Simulation summary

1. LaAl in P6_3/mmc, No. 194: HSE06 (remark: doubtful) density of states N(E) averaged over approximately EF ± 0.2 eV 0.707 states/eV per atom
2. zinc-blende BN: SCAN volume per atom 5.9 Å³ per atom; vs observed: volume = 5.91 Å³/atom (diffraction)
3. ordered Sr0.5Ca0.5Sb2 in P-1, No. 2, (001) in-plane biaxial strain of -0.5%: r2SCAN longest Ca–neighbour distance in the first coordination sphere 4.198 Å, (001) out-of-plane strain 0.429 %
4. alpha-GeTe in R3m, -2.4% biaxial strain in the (10-10) plane, other dimensions held: LDA theoretical E_gap 0.00 eV; vs observed: unstrained GeTe (R3m): optical gap = 0.8 eV (crystalline, approximate absorption edge, probably Burstein-shifted above the true gap)